DFT results

| compound | symmetry | theory | formation energy per atom [eV atom⁻¹] | experimental value |
|---|---|---|---|---|
| ZrTi$_2$S | Cmcm | DFT (PBEsol) | -0.99 | - |
| Ba$_4$Nd$_2$Cu$_6$O$_{13}$ | Fmmm | r2SCAN meta-GGA | -2.06 | - |
| Ba5Bi3O | I4/mcm | r2SCAN+rVV10 | -1.59 | - |
| Y$_2$Ni$_4$GeP$_3$ | P4mm | r2SCAN meta-GGA | -1.00 | - |
| SrAl$_2$S$_4$ | Cccm | r2SCAN meta-GGA | -1.69 | - |
| Ti$_3$Sn$_7$O$_{20}$ | Cmmm | HSE06 hybrid DFT | -2.11 | - |
| Bi$_2$FeGaO$_6$ | R3 | r2SCAN meta-GGA | -1.55 | - |
| Ca8Zn3CoSi8O28 | P-4 | r2SCAN+U | -3.06 | - |
| ZnMoN$_2$ | P6$_3$mc | r2SCAN meta-GGA | -0.40 | - |
| KNa$_2$YI$_6$ | R3 | r2SCAN+rVV10 | -1.55 | - |
| TbWB$_4$ | Pbam | r2SCAN meta-GGA | -0.65 | - |
| C$_2$H$_6$S$_2$ | P2$_1$/c | r2SCAN+D4 | -0.14 | - |
| CsK$_2$Au$_3$Sb$_2$ | R$\bar{3}$m | r2SCAN+rVV10 | -0.54 | - |
| YbCrO3 | Pnma | HSE06 hybrid DFT | -2.90 | - |
| V$_2$OsC | P6$_3$/mmc | r2SCAN meta-GGA | -0.47 | - |
| SrAu3Si | P4/nmm | r2SCAN meta-GGA | -0.61 | - |
| TbCuGe | P6$_3$mc | r2SCAN meta-GGA | -0.78 | - |
| ZnFeSi$_2$O$_6$ | C2/c | r2SCAN+U | -2.52 | - |
| Mg$_2$PN$_3$ | Cmc2$_1$ | r2SCANh | -1.14 | - |
| Ti$_{10}$Ga$_3$Sb$_3$ | Fmm2 | r2SCAN meta-GGA | -0.59 | - |
| ordered Ga$_{0.5}$Al$_{0.5}$N | P3m1 | r2SCAN meta-GGA | -1.13 | - |
| WO3 | P4/nmm | HSE06 hybrid DFT | -2.12 | WO3 (P21/c): formation enthalpy = -842.9 kJ/mol |
| ordered Hg$_{0.8}$Cd$_{0.2}$Te | P3m1 | r2SCAN+rVV10 | -0.22 | - |
| CdAsP | Pna2$_1$ | HSE06 hybrid DFT | -0.14 | - |
| tetragonal MgF$_2$ | - | r2SCAN meta-GGA | -3.83 | formation enthalpy = -1124.2 kJ/mol (sellaite, 298.15 K) |
| Rh$_3$In$_2$Sn$_2$ | C2/m | r2SCAN meta-GGA | -0.37 | - |
| CuScS$_2$ | P3m1 | r2SCAN+rVV10 | -1.50 | - |
| elpasolite Rb2NaAlF6 | Fm-3m | r2SCAN meta-GGA | -3.46 | - |
| SrHgSn | P6$_3$mc | r2SCAN+rVV10 | -0.67 | - |
| rhombohedral BiAlO3 | R3c | r2SCANh | -2.25 | - |
| MnFe$_4$Ga | P$\bar{1}$ | r2SCAN meta-GGA | -0.05 | - |
| hexagonal perovskite CsMgCl$_3$ | - | r2SCAN+U | -2.27 | - |